1. AlCo in Pm-3m, fixed RhAl cell: r²SCAN density of states within about 0.2 eV of the Fermi energy 0.568 states/eV per atom, mean Fermi velocity ⟨v_F⟩ 4.133 10⁵ m/s, max. atomic spin moment m_s 0.483 Bohr magnetons
2. PbSiGe2 in P3m1, +2% biaxial strain in the (0001) plane: GGA-PBEsol density of states within about 0.2 eV of the Fermi energy 0.198 states/eV per atom, average in-plane normal stress (+ tensile, − compressive) 2.161 GPa
3. Li2MnCoAs2 in P-4m2, +1.2% biaxial strain in the (001) plane: revTPSS (remark: doubtful) density of states within about 0.2 eV of the Fermi energy 0.479 states/eV per atom, spin polarization P close to the Fermi level 19.30 %, max. atomic spin moment m_s 2.899 Bohr magnetons
4. SnTe2Zn in R-3m: LDA density of states within about 0.2 eV of the Fermi energy 0.322 states/eV per atom, mean Fermi velocity ⟨v_F⟩ 8.265 10⁵ m/s
5. WSiC2 in P3m1, +2.4% biaxial strain in the (10-10) plane, other dimensions held: GGA-PBEsol density of states within about 0.2 eV of the Fermi energy 0.365 states/eV per atom
6. TiCr3N2 in Imm2, on the lattice of TiMo3N2: LAK (remark: doubtful) density of states within about 0.2 eV of the Fermi energy 1.025 states/eV per atom
7. MoB4 in Immm: GGA-PBEsol density of states within about 0.2 eV of the Fermi energy 0.082 states/eV per atom, Hill shear modulus 252.2 GPa, modulus of elasticity (Hill average) 587.3 GPa
8. Ag2NiPd in Pmmm, -0.8% (010) biaxial strain: GGA-PBEsol (remark: doubtful) density of states within about 0.2 eV of the Fermi energy 0.948 states/eV per atom, spin polarization P close to the Fermi level -53.88 %
9. BGe2Ta in R3m, fixed VBGe2 cell: revTPSS density of states within about 0.2 eV of the Fermi energy 0.478 states/eV per atom, mean Fermi velocity ⟨v_F⟩ 5.752 10⁵ m/s
10. TiSSe, sheet, +1% biaxial strain in its plane: GGA-PBEsol density of states within about 0.2 eV of the Fermi energy 0.243 states/eV per atom, energy relative to the unstrained structure 0.679 meV/atom, average in-plane stress (tensile positive) 0.752 N/m
11. cubic MoO3Sr: GGA-PBE density of states within about 0.2 eV of the Fermi energy 0.376 states/eV per atom, Hill shear modulus 78.32 GPa, modulus of elasticity (Hill average) 205.6 GPa, C11 319.9 GPa, C12 113.7 GPa, C44 65.09 GPa [measured: shear modulus 70 GPa (cubic perovskite)]
12. L10 RhTi, -1% (110) biaxial strain: GGA-PBEsol density of states within about 0.2 eV of the Fermi energy 1.256 states/eV per atom, mean Fermi velocity ⟨v_F⟩ 3.492 10⁵ m/s
13. IrPdGeSi in Pm, +2.4% biaxial strain in the (100) plane, other dimensions held: LDA density of states within about 0.2 eV of the Fermi energy 0.171 states/eV per atom, average in-plane normal stress (+ tensile, − compressive) 8.714 GPa
14. bcc Fe in Im-3m: GGA-PBEsol density of states within about 0.2 eV of the Fermi energy 0.941 states/eV per atom, mean Fermi velocity ⟨v_F⟩ 4.129 10⁵ m/s, spin polarization P close to the Fermi level 46.48 %, Hill shear modulus 102.0 GPa, modulus of elasticity (Hill average) 264.7 GPa, C11 313.2 GPa [measured: shear modulus 78 GPa (polycrystal, 300 K), Young's modulus 212 GPa (polycrystal, 293 K, flexural resonance), C11 228 GPa (single crystal, 298 K, adiabatic)]
15. Ag5CdSn2 in Pmm2, [100] axis strained uniaxially by +1%: GGA-PBEsol density of states within about 0.2 eV of the Fermi energy 0.257 states/eV per atom, energy relative to the unstrained structure 0.401 meV/atom, uniaxial tensile stress (negative in compression) 0.549 GPa
16. CoGe2Si2Ta in R3m: GGA-PBE density of states within about 0.2 eV of the Fermi energy 0.369 states/eV per atom
17. AlNb6Sb in Pm-3, [111] axis strained uniaxially by +1.5%: GGA-PBEsol density of states within about 0.2 eV of the Fermi energy 1.313 states/eV per atom, energy relative to the unstrained structure 1.377 meV/atom, uniaxial tensile stress (negative in compression) 1.762 GPa
18. Al4CoRhRu2 in P4/mmm: RPBE (remark: doubtful) density of states within about 0.2 eV of the Fermi energy 0.478 states/eV per atom
19. B3N4Sc in P-6m2, fixed AlB3N4 cell: rVV10 density of states within about 0.2 eV of the Fermi energy 0.130 states/eV per atom
20. Cu2PdTi in P4/mmm: GGA-PBE density of states within about 0.2 eV of the Fermi energy 1.353 states/eV per atom, mean Fermi velocity ⟨v_F⟩ 1.946 10⁵ m/s, spin polarization P close to the Fermi level 32.70 %, max. atomic spin moment m_s 0.792 Bohr magnetons
21. C4NbTiW2 in Pmm2, at a pressure of 5 GPa: GGA-PBE density of states within about 0.2 eV of the Fermi energy 0.605 states/eV per atom
22. MoReS2Se2 in P-6m2, [1-100] axis strained uniaxially by -1%: optB88-vdW density of states within about 0.2 eV of the Fermi energy 0.365 states/eV per atom
23. simple cubic Bi in Pm-3m: GGA-PBE density of states within about 0.2 eV of the Fermi energy 0.589 states/eV per atom, mean Fermi velocity ⟨v_F⟩ 15.93 10⁵ m/s
24. A15 SiV3 in Pm-3n, -2% (001) biaxial strain: GGA-PBE density of states within about 0.2 eV of the Fermi energy 1.302 states/eV per atom, energy relative to the unstrained structure 6.820 meV/atom, average in-plane normal stress (+ tensile, − compressive) -5.974 GPa